HSE gives Cd₄Mg₂Se₃Te₃ (P3m1, No. 156) a theoretical smallest direct gap of 1.453 eV.
rigid-ion Morse (force field) predicts that Ba3SnTi2O9 (P4/mmm) (+0.8% uniaxial strain along [001]) has a volume of 13.3 Å³/atom.
GGA-PBE predicts that VTi₂CN₂ (P3̄m1, No. 164) (remark: doubtful) has a volume of 9.5 Å³/atom.
GGA-PBEsol predicts that GaSc₄YN₆ (Cm, No. 8) ((100)-plane biaxial strain: -0.5%) has a mean electron mass of 0.22 m_e.
vdW-DF-cx predicts that TiTa₂Zr₂Se₁₀ (P3m1, No. 156) has a density of states within about 0.4 eV of the Fermi level of 0.378 states/eV per atom.
RPBE predicts that Li₇SbO₆ (R3, No. 146) (+1.2% shear deformation between [11̄00] and [112̄0]) has a mean electron mass of 0.67 m_e.
r²SCAN predicts that Cu2CrF5 (C2/c) has a largest spin moment on one atom of 2.960 μB.
GGA-PBEsol gives BiSbS₃ (C2, No. 5) a mean electron mass of 0.29 m_e.
PET-MAD-S 1.6 (machine-learned potential) predicts that K₅RbCl₆ (C2/m, No. 12) (under biaxial strain of +2.25% in the (100) plane, other dimensions fixed) has an energy relative to the unstrained cell of 3.851 meV/atom and a mean in-plane stress, positive in tension of 0.827 GPa.
LDA (VWN) predicts that a sheet of ReMoS₄ (+1.5% in-plane biaxial strain) has a density of states within about 0.2 eV of the Fermi level of 0.591 states/eV per atom.
GGA-PBE predicts that L11 PtCo (R-3m) (remark: not the ground state) has a density of 15.54 g/cm³, a mean distance to the nearest neighbour of 2.649 Å, a lattice constant a of 2.707 Å, a lattice constant c of 12.83 Å and a mean distance from the Pt site to its 12 nearest neighbours of 2.678 Å. When PtCo (P4/mmm) is measured, the density is 15.5 g/cm³ (equiatomic permanent-magnet alloy).
PET-OMat-S (machine-learned potential) gives MoTiN2 (C2) (remark: without LO-TO splitting) a top optical phonon of 603 cm-1.
AM05 gives Zn₅V₄ (I4/mmm, No. 139) (under biaxial strain of +1.6% in the (001) plane, other dimensions fixed) a theoretical band gap of 0.00 eV.
GGA-PBEsol gives ordered GaP₀.₅As₀.₅ (P3m1, No. 156) (+1.5% shear deformation between [112̄0] and [11̄00]) a theoretical band gap of 0.78 eV. In experiments on unstrained GaP0.5As0.5 (alloy, F-43m), the band gap is 2.0 eV (300 K).
SevenNet-0 (machine-learned potential) gives cubic BiBa₂SbO₆ (-1% uniaxial deformation along [111]) an energy relative to the unstrained cell of 0.629 meV/atom and a uniaxial stress, positive in tension of -1.243 GPa.
GGA-PBE gives ordered Ga₀.₅Al₀.₅N (P3m1, No. 156) ((112̄0)-plane biaxial strain: -0.8%) (remark: without LO-TO splitting) a top optical phonon of 762 cm-1.
PET-OMat-S (machine-learned potential) gives CuAgN (P6₃/mmc, No. 194) a volume of 13.1 Å³/atom.
rigid-ion Morse (force field) gives SnZnO₃ (R3c, No. 161) (+1.5% uniaxial deformation along [0001]) a volume of 11.1 Å³/atom.
GGA-PBE gives NaH (Fm3̄m, No. 225) a bulk modulus of 23 GPa. Measurements on NaH (Fm-3m) find a bulk modulus of 19.4 GPa (powder, high-pressure X-ray diffraction).
GGA-PBEsol predicts that VInC₂ (P6₃mc, No. 186) (remark: doubtful) has a static permittivity of 32.3.
GGA-PBE gives MgPbSSe (R3m) a mean electron mass of 0.28 m_e.
PBE+D3(BJ) gives SnSSe (P2/m, No. 10) a theoretical band gap of 0.72 eV. Measurements on SnSSe (alloy, P-3m1) find a band gap of 1.59 eV (nanostructure, diffuse reflectance).
rev-vdW-DF2 gives C (R3̄m, No. 166) ((0001)-plane biaxial strain: -1.6%) a lowest optical phonon at the zone centre (negative if imaginary) of 14.28 cm⁻¹.
PBE+D3(BJ) predicts that ordered Ga₂.₅Al₂.₅C₃As (P3m1, No. 156) has a density of states within about 0.4 eV of the Fermi level of 0.113 states/eV per atom.
GGA-PBE predicts that TiSi2O6 (C2) has a lattice constant a of 9.479 Å, a lattice constant b of 5.059 Å, a lattice constant c of 5.773 Å, a density of 2.400 g/cm³, a mean distance to the nearest neighbour of 1.653 Å and a β of the conventional cell of 91.16 °.
SevenNet-l3i5 (machine-learned potential) gives CdPbF₄ (P4/mmm, No. 123) a lowest optical phonon at the zone centre (negative if imaginary) of 73.69 cm⁻¹.
PET-OMAD-S (machine-learned potential) gives SiC (Cm, No. 8) a volume of 10.6 Å³/atom. In the lab, SiC (24-layer polytype, R3m) shows a volume of 10.37 Å³/atom (diffraction).
MS2 gives Cu (Fm-3m) a volume of 11.1 Å³/atom. When Cu (Fm-3m) is measured, the volume is 11.81 Å³/atom (diffraction).
PET-MAD-S 1.6 (machine-learned potential) gives Ba2Ag2CS (P-6m2) a bulk modulus of 36 GPa.
PBEsol+U gives MnLi₂F₆ (P3̄1c, No. 163) (+4.5% strain along the [0001] axis, no transverse cell relaxation) a largest spin moment on one atom of 2.862 μB.
PET-OMAD-S (machine-learned potential) predicts that face-centered cubic K has a shear modulus (Hill average) of 1.09 GPa, a Young's modulus (Hill average) of 2.95 GPa, an energy relative to the bcc structure of -1.24 meV/atom and a Poisson's ratio (Hill average) of 0.346. In experiments on K (bcc, Im-3m), the shear modulus is 1.27 GPa (90 K), the Young's modulus is 3.6 GPa and the Poisson's ratio is 0.35.
DFT-LDA predicts that ordered Mg₀.₅Hg₀.₅Se₀.₅Te₀.₅ (Pmm2, No. 25) has a lowest optical phonon at the zone centre (negative if imaginary) of 24.87 cm⁻¹.